{"formula": "GeSiN2O", "sg": "Cm", "case": "-1.5% [010] uniaxial strain", "xc": "HSE06@PBE", "computed min. direct gap [eV]": 5.011}
{"formula": "InGaAs2", "sg": "P3m1", "xc": "HSE06+D3(BJ)", "computed min. direct gap [eV]": 0.451, "experimental value": "Ga0.5In0.5As (alloy, F-43m): band gap = 0.72 eV (polycrystal, 300 K, direct, n = 5e16 to 2.5e18 cm-3, photoconductivity)"}
{"formula": "Mg3SeTe2", "sg": "Imm2", "case": "+1.5% uniaxial strain along [100]", "xc": "HSE06+D3(BJ)", "computed min. direct gap [eV]": 3.107}
{"formula": "CdMgSSe", "sg": "R3m", "xc": "DFT (PBEsol)", "computed min. direct gap [eV]": 1.267}
{"formula": "YSc4GaN6", "sg": "P4mm", "xc": "HSE03", "computed min. direct gap [eV]": 0.797}
{"formula": "AlGaO3", "sg": "R3c", "case": "ε_biax = +2% in the (11-20) plane, all other strains zero", "xc": "HSE06@PBE", "computed min. direct gap [eV]": 5.285, "experimental value": "AlGaO3 (alloy, R-3c): band gap = 6.45 eV (film, XPS energy-loss onset)"}
{"formula": "orthorhombic perovskite SrZrO3", "sg": "Pnma", "case": "-0.75% [010] uniaxial strain", "xc": "HSEsol", "computed min. direct gap [eV]": 5.365}
{"formula": "alpha-cristobalite SiO2", "sg": "P4_12_12", "case": "+2% [110] uniaxial strain", "xc": "HSE06@PBE", "computed min. direct gap [eV]": 7.271, "experimental value": "unstrained SiO2 (P42/mnm): optical gap = 8.75 eV (single crystal, 290 K, optical absorption threshold)"}
{"formula": "alpha-SnSe", "case": "under biaxial strain of -0.8% in the (100) plane", "xc": "rev-vdW-DF2", "computed min. direct gap [eV]": 0.649, "experimental value": "unstrained SnSe (orthorhombic layered Pmcn, Pnma): smallest direct gap = 1.05 eV (300 K, polarised white-light reflection/transmission)"}
{"formula": "cubic perovskite PbHfO3", "xc": "DFT (PBE)", "computed min. direct gap [eV]": 2.482, "experimental value": "PbHfO3 (perovskite, Pbam): band gap = 3.4 eV (optical measurement)"}
{"formula": "LaAlO3", "sg": "R3m", "xc": "DFT (PBEsol)", "computed min. direct gap [eV]": 3.475, "experimental value": "LaAlO3 (perovskite, R-3c): band gap = 5.6 eV"}
{"formula": "GeSiS4", "sg": "I-4", "xc": "GLLB-SC", "computed min. direct gap [eV]": 4.240}
{"formula": "defect chalcopyrite CdGa2Te4", "sg": "I-4", "case": "ε_biax = +2% in the (100) plane, all other strains zero", "xc": "PW91", "computed min. direct gap [eV]": 1.074}
{"formula": "AlB3N4", "sg": "Pmm2", "xc": "PBE0@PBE", "computed min. direct gap [eV]": 4.991}
{"formula": "BaCdAsF", "sg": "P4/nmm", "xc": "HSE06@PBE", "computed min. direct gap [eV]": 1.639}
{"formula": "SnSe2O6", "sg": "P2_1/c", "xc": "PBE0+D3(BJ)-ATM", "computed min. direct gap [eV]": 5.619}